Calculated properties

Task: estimate the RPA@r2SCAN result for HfSTe in P6₃mc, No. 186 (remark: doubtful: it includes the strain energy of another functional's geometry).
Answer: formation energy -1.34 eV atom⁻¹

Q: What does r2SCAN give for Be₃Mg₂S₄Se in Imm2, No. 44?
A: The me* is 0.43 m₀.

Experiment gives unstrained FePt3 (Pm-3m) a volume of 14.42 Å³/atom (diffraction).
Q: What does PET-OMat-S (machine-learned potential) give for L12 FePt3 in Pm-3m (-0.8% biaxial strain in the (001) plane) (remark: not the ground state)?
A: The average volume per atom is 14.8 A^3/atom.

Q: What does PBEsol give for SnRuZr in P6̄2m, No. 189?
A: The incompressibility is 167 GPa.

Task: estimate the HSE06 result for ordered Ba₀.₅Ca₀.₅Sr₂InO in I4/mmm, No. 139 (+3.38% shear strain between [001] and [100]) (remark: without LO-TO splitting).
Answer: maximum zone-center phonon frequency (no LO-TO splitting) 303 cm-1

Task: estimate the DD-r2SCANH result for SbNO in Cc, No. 9 (-0.5% biaxial strain in the (001) plane).
Answer: calculated minimum direct band gap 4.108 eV

Task: estimate the PBEsol result for ordered Mg₀.₂₅Cd₀.₇₅O in P4̄3m, No. 215 (+1.5% uniaxial strain along [110]).
Answer: strain energy per atom 0.619 meV/atom and uniaxial stress (tension positive) 0.876 GPa

Q: What does PBEsol give for MgZr₂ScN in P4/mmm, No. 123 (+2.4% biaxial strain in the (001) plane)?
A: The calculated E_gap is 0.00 eV.

Q: What does HSE06 give for MgZnS2 in Cm?
A: The average volume per atom is 21.3 A^3/atom.

Task: estimate the TASK result for CsNa5Bi2 in P3m1.
Answer: calculated minimum direct band gap 1.109 eV

Q: What does PBEsol give for Al₂PBi in Pmc2₁, No. 26?
A: The calculated E_gap is 0.28 eV.

Task: estimate the r2SCANh result for ordered Cd₀.₂₅Hg₀.₇₅Te in I4̄2m, No. 121.
Answer: calculated E_gap 0.31 eV

Q: What does PET-OMAD-S (machine-learned potential) give for Al₃GaPNAs₂ in Cm, No. 8?
A: The average volume per atom is 18.5 A^3/atom.

Q: What does WC give for Au₂MoMg in P4/mmm, No. 123 (remark: doubtful)?
A: The density of electronic states g(E) within roughly 0.2 eV on either side of the Fermi level is 0.520 states/eV per atom.

Task: estimate the PET-MAD-S 1.6 (machine-learned potential) result for Al₂IrRu₃Ti₂ in I4̄m2, No. 119.
Answer: average volume per atom 13.9 A^3/atom

As measured, CdSe (P63mc) has a shear modulus of 15.29 GPa (polycrystal, 295 K, from pulse-echo speeds of sound), a Young's modulus of 42 GPa, a C11 of 74.1 GPa (hexagonal, single crystal, 298 K), a C12 of 46.1 GPa, a C13 of 39.3 GPa (hexagonal, point group 6mm, single crystal) and a C33 of 83.66 GPa (hexagonal, class 6mm).
Task: estimate the r2SCAN result for wurtzite CdSe in P63mc.
Answer: polycrystalline shear modulus in the Voigt-Reuss-Hill approximation 14.93 GPa, Young's modulus (Voigt–Reuss–Hill average) 40.84 GPa, elastic stiffness c11 72.26 GPa, elastic stiffness c12 44.08 GPa, elastic stiffness c13 37.30 GPa and elastic stiffness c33 82.22 GPa

Task: estimate the HSE06 result for MoRhNi in P63/mmc (remark: doubtful; without LO-TO splitting).
Answer: maximum zone-center phonon frequency (no LO-TO splitting) 261 cm-1

Task: estimate the r2SCAN result for Lu₅C in R3̄m, No. 166.
Answer: density of electronic states g(E) within roughly 0.2 eV on either side of the Fermi level 1.073 states/eV per atom, polycrystalline shear modulus in the Voigt-Reuss-Hill approximation 30.83 GPa, Young's modulus (Voigt–Reuss–Hill average) 78.01 GPa, elastic stiffness c11 118.3 GPa, elastic stiffness c12 37.03 GPa and elastic stiffness c13 16.66 GPa

Task: estimate the HSE06 result for Ag3BiS4 in I-42m (remark: doubtful).
Answer: calculated E_gap 0.24 eV

Q: What does GFN1-xTB (tight binding) give for Ga₄BAs₅ in I4̄m2, No. 119 (+1% uniaxial strain along [100])?
A: The average volume per atom is 21.7 A^3/atom.

Task: estimate the PBEsol result for RuMoWTa in F4̄3m, No. 216.
Answer: average volume per atom 15.4 A^3/atom

Task: estimate the r2SCAN result for Hg₃PbSe₂Te₂ in Cm, No. 8 (remark: without LO-TO splitting).
Answer: maximum zone-center phonon frequency (no LO-TO splitting) 171 cm-1

Task: estimate the PBEsol+DMFT result for Rh2In2Sn in P-3m1 (-3% biaxial strain in the (0001) plane).
Answer: calculated E_gap 0.00 eV

Task: estimate the HSE06 result for ZrInSeS in R3m (remark: doubtful: it includes the strain energy of another functional's geometry).
Answer: formation energy -1.17 eV atom⁻¹

Task: estimate the LDA result for Cd2Sn3O8 in C2/m.
Answer: calculated E_gap 1.23 eV

Task: estimate the HSE12s result for Cu₂ScMg in Immm, No. 71.
Answer: density of electronic states g(E) within roughly 0.4 eV on either side of the Fermi level 0.560 states/eV per atom

Task: estimate the LDA result for AsSeCl in C2/m, No. 12.
Answer: lowest Γ-point phonon frequency excluding acoustic modes (imaginary reported as negative) 68.78 cm-1

Task: estimate the PBEsol result for ordered Cd₀.₅Hg₀.₅S in P3m1, No. 156 (3 + 3 superlattice).
Answer: average volume per atom 25.0 A^3/atom

Task: estimate the DD-PBE0 result for CaO₂ in Pa3̄, No. 205.
Answer: calculated minimum direct band gap 7.427 eV

Q: What does r2SCAN give for AlGaInYAs₄ in Pm, No. 6?
A: The hole effective mass (harmonic mean over directions) is 0.794 m₀.

Task: estimate the PBEsol result for ScRhAg2 in I4/mmm.
Answer: incompressibility 140 GPa

Q: What does r2SCAN+D3(BJ) give for Hf2SnS4Se2 in Cm?
A: The formation energy is -1.33 eV atom⁻¹.